DFT results

Formula  Space group  Case  Theory  Result  experiment
WMoN2  #156  point defect Ti_Mo, 1 of 9 replaced  DFT (PBEsol)  substitution energy -2.0 eV  -
MgTaNbO6  #102  -  MACE-MPA-0+D3(BJ) (machine-learned potential)  volume 12 Å^3/atom  -
β-Sn3N4(0001) slab  -  t_film = 5.2 Å  HSE06 hybrid DFT  ionization potential (IP) 6.3 eV  Sn3N4 (Fd-3m): ionisation energy 5.9 eV (film)
Ag8OF3  #164  -  SevenNet-l3i5 (machine-learned potential)  polycrystalline shear modulus in the Voigt-Reuss-Hill approximation 18.71 GPa; Young's modulus (Voigt–Reuss–Hill average) 52.25 GPa; elastic stiffness constant C11 95.19 GPa; elastic stiffness constant C12 63.09 GPa; elastic stiffness constant C13 76.10 GPa; elastic stiffness constant C33 184.2 GPa  -